Computed values

Cl4Cs2F2Se (I4/mmm, No. 139), +0.75% uniaxial strain along [110] by DFT (r2SCAN) => calculated band gap 2.79 eV
nickel thioindate (NiIn2S4) (C2/m, No. 12) by hybrid DFT (HSE06) => calculated band gap 1.44 eV
AsGa6P2Sb3 (P3m1, No. 156), +3.6% uniaxial strain along [0001], other dimensions held by hybrid DFT (HSE06) => calculated band gap 0.00 eV
intermetallic HfCo3Al2 (P4/mmm, No. 123) by DFT (LDA) => calculated band gap 0.00 eV
HfSSe3Sn (Cm, No. 8) by GW (G0W0@r2SCAN) => calculated band gap 1.47 eV
La4Se3O4 (Amm2), -0.8% biaxial strain in the (010) plane by hybrid DFT (HSE06) => calculated band gap 1.98 eV [measured: unstrained La4Se3O4 (Amm2): optical gap 1.9 eV (roughly, at an unstated temperature, by diffuse reflectance)]
L21 GaNi2V by hybrid DFT (HSE06) => calculated band gap 0.00 eV
CaAuSb (calcium gold antimonide) (Amm2, No. 38) by AM05 => calculated band gap 0.00 eV
PtPdSe4 (platinum palladium selenide) (P21/c, No. 14) by DFT (r2SCAN) => calculated band gap 0.45 eV
Hg2S4SeZn3 (R3m, No. 160), on the lattice of Cd2Zn3S4Se by r2SCAN0 => calculated band gap 2.18 eV
In3Ga3SeS2Te3 (P1) by DFT (LDA) (remark: doubtful: it relaxed to a cell whose proportions differ from the given one's by over 8%) => calculated band gap 0.26 eV
intermetallic Mg2WCu3 (P4/mmm, No. 123), on the lattice of Mg2WRh3 by SOGGA => calculated band gap 0.00 eV
KNa2CdH5 (potassium sodium cadmium hydride) (Immm, No. 71), on the lattice of KNa2MgH5 by hybrid DFT (HSE06) => calculated band gap 1.91 eV
diyttrium trisulfide (Y2S3) (C2/m, No. 12) by DD-PBE0 => calculated band gap 2.87 eV [measured: Y2S3 (monoclinic, P21/m): band gap 2.58 eV]
YHfNbO6 (P-31c) by DD-RSH-CAM => calculated band gap 6.54 eV
intermetallic Ir2RhAl3 (Cmmm, No. 65), -1% biaxial strain in the (001) plane by hybrid DFT (HSE06) => calculated band gap 0.00 eV
intermetallic MgTiIrAl (F-43m, No. 216) by QSGW => calculated band gap 1.55 eV
CdZn3W4S16 (cadmium zinc tungsten sulfide) (P2, No. 3) by PBE0-1/3+SOC => calculated band gap 0.91 eV
zinc telluride (ZnTe) (P6422, No. 181), -2.4% uniaxial strain along [1-100] by evGW0@r2SCAN => calculated band gap 1.49 eV [measured: unstrained ZnTe (F-43m): band gap 2.26 eV (bulk)]
SrGa2Se2Te2 (Cccm) by hybrid DFT (HSE06) => calculated band gap 1.88 eV
Li2TlAsI6 (R-3), +2% uniaxial strain along [0001], other dimensions held by DD-r2SCANH => calculated band gap 3.10 eV
GeNi2O6 (C2/m, No. 12) by PBEsol+DMFT => calculated band gap 1.34 eV
Hg4SSe3 (Amm2, No. 38), -3% uniaxial strain along [010] by DFT (LDA) => calculated band gap 0.00 eV
Ca3Ag2Ge (calcium silver germanide) (P4/mmm, No. 123) by rMS-RPBEl => calculated band gap 0.00 eV